Computed values

With GGA-PBEsol, we obtain for GaAlIn2S6 (R3) a crystallographic density Dx of 4.371 g/cm³, a nearest-neighbor distance averaged over all atoms of 2.448 Å, an a of 6.342 Å, a lattice constant c of 16.97 Å, an average distance from Ga to its 6 nearest neighbors of 2.487 Å and an average distance from Al to its 6 nearest neighbors of 2.432 Å.

Calculations on a nanosheet of ScGe2SbS5 (P3m1) (1 monolayer) with r²SCAN (remark: doubtful) yield an ionization potential of 6.57 eV.

With r2SCAN+D3(BJ), we obtain for a sheet of ZrSn2S3Se3 (Cm) (1 layer) (remark: doubtful) a conduction band minimum below the vacuum level of 5.49 eV.

Calculations on CoRuSi2Sb2 (R3m) with GGA-PBEsol yield a density of states within about 0.2 eV of the Fermi energy of 0.315 states/eV per atom.

Calculations on zinc-blende FeN (F-43m) with GGA-PBE (remark: doubtful) yield an E_form of -0.05 eV per atom.

Calculations on the (11-20) surface plane of LuNaS2 (R-3m) (7.7 Å thin film) with HSE06@PBE yield a calculated Eg of 3.67 eV.

With GGA-PBE, we obtain for TaHf2Si9C12 (P31m) an E_form of -0.11 eV per atom.

Calculations on the (010) surface of LaTaO4 (Cmc21) (7.5 Å film) with PET-OMAD-S (machine-learned potential) yield a specific surface energy of 0.45 J/m2.

Calculations on a (110)-oriented slab of SiO2 (with a thickness of about 9 Å) with optB88-vdW yield an ionization potential of 7.96 eV.

With DFT-LDA, we obtain for a neutral Se(S) center (site 5 of 7) in W4S7Se (Pm) (supercell size: 24 atoms, reference: pure elements) (remark: doubtful: it includes the strain energy of another functional's geometry) a defect formation enthalpy ΔHf of 0.67 eV.

Calculations on the (10-10) surface plane of Zn3SnMg2S3Se3 (P31m) (18.1 Å thin film) with DFT-LDA yield a calculated Eg of 1.18 eV.

With r²SCAN, we obtain for MnAl2O4 spinel (Fd-3m) a calculated widest gap in the density of states around EF of 3.208 eV and a calculated energy gap between occupied and unoccupied states of 3.208 eV.

With rSCAN, we obtain for Cd2Na5As3 (I4/mmm) a density of states within about 0.4 eV of the Fermi energy of 0.048 states/eV per atom.

With DFT-LDA, we obtain for the (010) surface of α-HGaO2 (Pnma) (4.5 Å film) a calculated Eg of 2.65 eV. Measurements on HGaO2 (Pnma) find a band gap of 4.9 eV (nanostructure, UV-vis absorption).

Calculations on a La(Y) center in cubic Laves phase Rh2Y (25% La substitution) with GGA-PBEsol yield a density of states within about 0.4 eV of the Fermi energy of 0.698 states/eV per atom.

With DFT-LDA, we obtain for Ga substituting for Zn in Cu2ZnSnS4 (I-42m) (1 in 4) (remark: doubtful: it includes the strain energy of another functional's geometry) a substitution energy of 0.65 eV.